Computed values

r2SCAN predicts that Sr2TiSiO6 (space group Pna21) (no spin) has a volume of 13 Å³/atom.
r2SCAN predicts that O6 Ru1 Sb2 (space group P4_2/mnm, No. 136) has a volume of 12 Å³/atom.
r2SCAN predicts that CoZnGa (space group Pmmm) has a volume of 15 Å³/atom.
r2SCAN gives calcite-type ScBO3 (space group R-3c, No. 167) a volume of 10 Å³/atom. Measurements on it find a volume of 9.93 Å³/atom (diffraction).